Compound & Symmetry & Case & Theory & Remark & Result & measured \\
\hline
Cu2MgSiSe2S2 & #5 & elements: metals & r2SCAN & - & formation energy of the most stable exchange antisite pair 0.36 eV & - \\
Zn2As2O7 & #12 & - & r2SCAN & - & bulk elastic modulus 122 GPa & - \\
BaFeF4 & Cmc21 & (010) surface & r2SCAN & - & VBM depth below vacuum 3.60 eV & - \\
Cs2Zn3S4 & Ibam & - & HSE06 & - & calculated minimum direct energy gap 4.09 eV; calculated band-gap energy (incl. SOC) 4.05 eV & - \\
(1 1 2) RuCd3In8Sn4As16 surface & #119 & - & r2SCAN+rVV10 & - & surface energy γ 0.85 J/m2 & - \\
Lu12Y11MoO26(O2)11 & #8 & - & HSEsol & - & formation energy per atom -3.08 eV/atom & - \\
GdFe3(BO3)4 & P3121 & - & r2SCAN+U & - & average volume per atom 10.0 Å³ per atom & volume = 9.90 Å³/atom (90 K, diffraction) \\
popovite (Cu5O2(AsO4)2) & - & - & HSE06 & - & calculated energy gap 3.29 eV & - \\
iron zinc carbide Fe3ZnC & #166 & - & r2SCAN & - & G 93 GPa; Young's modulus (Y) 233 GPa & - \\
La2Si3O9 & #176 & - & PBE0 & - & net magnetization 0.00 μ_B/atom & - \\
(1 1 0) AlSb3O6 surface & #36 & - & band alignment in G0W0 (on r2SCAN's bands) & the crystal distorts in a learned potential & G0W0 ionization potential 7.12 eV; EA (G0W0) 2.43 eV & - \\
copper gallium tin sulfide CuGaSnS4 & #82 & - & HSE06+D3 & - & calculated energy gap 2.31 eV & - \\
NdNiSn & Pnma & neutral Ni vacancy, Ni-rich & r2SCAN & - & defect formation enthalpy ΔHf 0.90 eV & - \\
Cu2HgSiTe2S2 & C2 & - & r2SCAN+rVV10 & - & net magnetization 0.00 μ_B/atom & - \\
zircon-type ThSiO4 & - & neutral O vacancy defect (Vac_{O}) & HSE06 & - & net magnetic moment of the vacancy supercell relative to the pristine supercell 0.00 μB & - \\
bismuth aluminum tantalum oxide BiAl7Ta16O48 & #69 & no spin & r2SCAN & - & formation energy per atom -2.97 eV/atom & - \\